Computed values

Task: estimate the GGA-PBEsol result for LaCuOS (lanthanum copper oxysulfide) in No. 129 (-2% biaxial strain in the (001) plane) (remark: without LO-TO splitting).
Answer: top zone-centre optical mode 487 1/cm

Task: estimate the GGA-PBEsol result for Ga$_2$STe in No. 123 (remark: without LO-TO splitting).
Answer: top zone-centre optical mode 196 1/cm

Q: What does PBE+D3(BJ) give for MoSSe in P-6m2 (+1% uniaxial strain along [0001], other dimensions held) (remark: without LO-TO splitting)?
A: The top zone-centre optical mode is 455 1/cm.
When MoSSe (Janus 2H-type monolayer, P3m1) is measured, the highest zone-centre phonon is 441 cm⁻¹ (monolayer, 298 K, Raman).

Q: What does PET-OMAD-S (machine-learned potential) give for GeHf$_2$SiTe$_8$ in No. 47 (remark: without LO-TO splitting)?
A: The top zone-centre optical mode is 221 1/cm.

Task: estimate the PET-OMat-S (machine-learned potential) result for GeO$_8$Si$_3$ in No. 71 (+6.75% shear strain between [010] and [100]) (remark: without LO-TO splitting).
Answer: top zone-centre optical mode 883 1/cm

Q: What does PET-OMat-S (machine-learned potential) give for Mg$_2$S$_3$Te$_3$Zn$_4$ in No. 156 (remark: without LO-TO splitting)?
A: The top zone-centre optical mode is 319 1/cm.

Q: What does GFN1-xTB (tight binding) give for AlGaP$_2$ in No. 156 (remark: without LO-TO splitting)?
A: The top zone-centre optical mode is 393 1/cm.

Task: estimate the PET-OMat-S (machine-learned potential) result for GaO$_2$SSr in No. 123 (remark: without LO-TO splitting).
Answer: top zone-centre optical mode 424 1/cm

Task: estimate the PET-MAD-S 1.6 (machine-learned potential) result for As$_2$GaIn$_2$N in No. 156 (remark: without LO-TO splitting).
Answer: top zone-centre optical mode 596 1/cm

Task: estimate the GGA-PBE result for rock-salt silver(I) chloride (+1.6% biaxial strain in the (111) plane) (remark: without LO-TO splitting).
Answer: top zone-centre optical mode 92 1/cm
In experiments on unstrained AgCl (Fm-3m), the highest zone-centre phonon is 119 cm⁻¹ (25 K, far-infrared reflection).

Q: What does GGA-PBE give for Al$_5$N$_6$Y in No. 155 (on the lattice of ScAl5N6) (remark: without LO-TO splitting)?
A: The top zone-centre optical mode is 816 1/cm.

Q: What does GGA-PBEsol give for GaInP$_2$ in No. 156 (-1.6% biaxial strain in the (0001) plane) (remark: without LO-TO splitting)?
A: The top zone-centre optical mode is 359 1/cm.
In the lab, unstrained GaInP2 (alloy, F-43m) shows a highest zone-centre phonon of 372 cm⁻¹ (infrared transmission).

Task: estimate the GGA-PBEsol result for TaIrCo2 in P4/mmm (remark: without LO-TO splitting).
Answer: top zone-centre optical mode 245 1/cm

Q: What does SevenNet-l3i5 (machine-learned potential) give for Ba$_2$O$_9$SrTi$_3$ in No. 65 (remark: without LO-TO splitting)?
A: The top zone-centre optical mode is 704 1/cm.

Task: estimate the LDA result for Cs$_2$RbS$_8$Ta in No. 121 (remark: without LO-TO splitting).
Answer: top zone-centre optical mode 523 1/cm

Q: What does SevenNet-0 (machine-learned potential) give for GeHfO4 in P21 (remark: without LO-TO splitting)?
A: The top zone-centre optical mode is 1017 1/cm.

Q: What does revPBE give for half-Heusler yttrium platinum bismuth (remark: without LO-TO splitting)?
A: The top zone-centre optical mode is 151 1/cm.

Q: What does GGA-PBEsol give for AgAl$_2$Co in No. 123 (-3.6% biaxial strain in the (001) plane) (remark: without LO-TO splitting)?
A: The top zone-centre optical mode is 331 1/cm.

Task: estimate the Stillinger-Weber (force field) result for Cd$_5$S$_2$Te$_8$Zn$_5$ in No. 8 (remark: without LO-TO splitting).
Answer: top zone-centre optical mode 375 1/cm

Task: estimate the GGA-PBEsol result for CdO$_6$Si$_2$Sn in No. 15 (remark: without LO-TO splitting).
Answer: top zone-centre optical mode 993 1/cm

Task: estimate the PET-OMat-S (machine-learned potential) result for As$_3$Ga$_3$V$_2$ in No. 155 (remark: without LO-TO splitting).
Answer: top zone-centre optical mode 264 1/cm

Q: What does GGA-PBEsol give for AuLuOsY in No. 216 (remark: without LO-TO splitting)?
A: The top zone-centre optical mode is 177 1/cm.

Task: estimate the Tersoff (force field) result for CSi$_3$ in No. 115 (at 3 GPa) (remark: without LO-TO splitting).
Answer: top zone-centre optical mode 897 1/cm

Task: estimate the GGA-PBEsol result for β-trilithium vanadate (remark: without LO-TO splitting).
Answer: top zone-centre optical mode 844 1/cm
Experiment gives it a highest zone-centre phonon of 884 cm⁻¹ (powder, infrared absorption).